| Formula | Space group | System | experiment | Theory | Remark | Result |
|---|---|---|---|---|---|---|
| ordered In0.5Ga0.5P0.5Sb0.5 | No. 156 | - | - | GGA-PBEsol | - | volume 27 Å³ per atom |
| Co2Pt2GaGe | P-6m2 | on the lattice of Co2Pt2SiGe | - | GGA-PBEsol | - | magnetization M 0.3 μB/atom |
| YLa3O6 | No. 8 | +2% biaxial (001) strain at constant perpendicular cell length | - | GGA-PBEsol | - | theoretical electronic band gap 3.8 eV |
| AlGaInSb3 | No. 156 | uniaxially strained by +3.6% along [11-20], zero transverse strain | - | MACE-MPA-0 (machine-learned potential) | - | E_strained − E_unstrained 9.655 meV/atom; applied uniaxial stress (σ > 0 for tension) 2.601 GPa |
| ordered Ta0.5Nb0.5S0.25Se1.75 | - | two-dimensional crystal | - | GGA-PBEsol | - | DOS near EF (about ±0.2 eV) 0.582 states/eV per atom |
| Na3PS4 | No. 114 | 3 GPa | Na3PS4 (P-421c) at ambient pressure: band gap = 4.05 eV (powder, UV-vis diffuse reflectance) | GGA-PBEsol | - | theoretical minimum direct energy gap 1.903 eV |
| SnGe4Si | No. 156 | under biaxial strain of -2.25% in the (11-20) plane | - | MACE-MPA-0 (machine-learned potential) | - | lowest zone-center optical phonon frequency (negative if imaginary) 51.08 cm^-1 |
| C54 TiSi2 | - | under biaxial strain of -1% in the (001) plane | unstrained TiSi2 (Fddd): volume = 14.14 Å³/atom (diffraction) | BLYP | - | volume 15 Å³ per atom |
| LiNaSO | No. 156 | - | - | GGA-PBE | doubtful: the gap is so narrow that the bands may be inverted | mh* (harmonic average over directions) 1.116 m_e |
| ordered Mg0.5Zn0.5Br2 | - | two-dimensional crystal, cell parameters taken from MgCdBr4 | - | DFT-LDA | - | E_vac − E_CBM 3.9 eV |
| WSnO5 | No. 107 | - | - | GGA-PBE | - | conduction-band effective mass 0.99 m_e |
| V3B4 | No. 71 | under biaxial strain of -1% in the (010) plane | - | PET-MAD-S 1.6 (machine-learned potential) | - | E_strained − E_unstrained 3.413 meV/atom; mean in-plane normal stress in the tension-positive convention -6.525 GPa |